Computed values

Bi2SnO5 (space group No. 36)
functional: r²SCAN
remark: doubtful
hole effective mass (harmonic mean over directions): 3.874 m₀

ordered Cs1.5K1.5H2F (space group No. 5)
functional: PBEsol
mean high-frequency relative permittivity: 2.788
polarization-averaged long-wavelength refractive index: 1.670

La2MnNiO6 (010) surface (space group No. 14), film thickness 5.4 Å
functional: r²SCAN
E_vac − E_CBM: 4.51 eV

Cs4Cu2SbBi (space group No. 38), neutral antimony vacancy, supercell size: 32 atoms
functional: DD-RSH-CAM
computed largest spacing between adjacent energy levels near the Fermi level: 0.842 eV
M_tot per cell: 1 μB
maximum atom-resolved spin moment: 0.032 μB

MnSn2SbO8 (space group No. 65), neutral tin vacancy, 24-atom supercell, referenced to the pure elements
functional: SCAN
remark: doubtful: it includes the strain energy of another functional's geometry
E_form: 9.09 eV

Cu4TiTe4 (space group No. 121), neutral antisite copper on the titanium sublattice, 36-atom supercell, referenced to the pure elements
functional: PBEsol
E_form: 2.73 eV

RuNi2Cu (space group P-6m2), (11-20) surface, 7.7 Å film
functional: PBEsol
mean density of states in a window of roughly ±0.2 eV centred on EF: 1.519 states/eV per atom

AuInTe2 (space group No. 60), neutral tellurium vacancy, supercell size: 32 atoms
functional: HSE06+D3(BJ)
computed largest spacing between adjacent energy levels near the Fermi level: 0.776 eV
computed energy separation between the highest filled and lowest empty states: 0.776 eV

ordered Ga1.25Al0.75NP (space group No. 160), neutral oxygen at an interstitial site, 48-atom supercell, referenced to the pure elements
functional: LDA
remark: doubtful: it includes the strain energy of another functional's geometry
E_form: -2.62 eV

indium(II) sulfide (space group No. 2)
functional: SevenNet-0+D3(BJ) (machine-learned potential)
volume: 23.2 Å3/atom
measured: InS (Pnnm): volume = 23.29 Å³/atom (diffraction)

ZrNH (space group F-43m), (110) surface, 3.5 Å film
functional: r²SCAN
E_vac − E_CBM: 2.28 eV

Ga3B2P3Sb2 (11-20) surface (space group No. 160), film thickness 5.6 Å
functional: r²SCAN
avg. NN distance rNN: 2.177 Å
distance between the top and bottom atomic planes of the slab: 5.097 Å
shortest interatomic contact: 1.682 Å